Simulation summary

Formula & Symmetry & Case & measured & Theory & Remark & Result \\
\hline
tetragonal PtNiAl$_{2}$ & No. 139 & (1 0 0) face, 8.3 Å film & - & DFT (LDA) & doubtful: it includes the strain energy of another functional's geometry & E$_{surf}$ 1.76 J/m2 \\
hexagonal BaPtSb & No. 187 & (11$\bar{2}$0) face, 11.5 Å film & - & DFT-PBE & - & E$_{surf}$ 0.68 J/m2 \\
orthorhombic ordered Zr$_{0.5}$Ti$_{0.5}$Si & No. 31 & (1 0 0) face, 7.4 Å film & - & rev-vdW-DF2 & - & density of states within about 0.2 eV of the Fermi energy 0.620 states/eV per atom \\
rhombohedral Li$_{7}$BiO$_{6}$ & No. 146 & substitutional N on the O site (5-fold site), 1 in 12 & - & DFT-PBEsol & - & M$_{tot}$ per cell 1 Bohr magnetons; highest spin moment of any atom 0.616 Bohr magnetons \\
trigonal ordered CuGa$_{0.5}$Al$_{0.5}$O$_{2}$ & No. 164 & neutral Al vacancy, 32-atom cell & undoped CuGa0.5Al0.5O2 (alloy, R-3m): band gap 2.84 eV (optical absorption) & HSEsol & - & theoretical largest E$_{g}$ near the Fermi energy 1.287 eV; theoretical ε(lowest unoccupied) − ε(highest occupied) 0.000 eV; M$_{tot}$ per cell 3 Bohr magnetons; highest spin moment of any atom 0.264 Bohr magnetons \\
orthorhombic PtNiGeSi & No. 25 & (1 1 0) face, 4.7 Å film & - & DFT-PBEsol & - & work function Φ 4.88 eV \\
monoclinic ordered Ta$_{0.2}$Nb$_{0.8}$Ru & No. 12 & (1 0 0) face, 6.6 Å film & - & DFT-PBEsol & - & E$_{surf}$ 2.76 J/m2 \\
orthorhombic HfTi$_{3}$CN & No. 38 & neutral antisite C on the N sublattice, 24-atom cell, from the pure elements & - & PET-OMAD-S (machine-learned potential) & - & E$_{f}$ 2.33 eV \\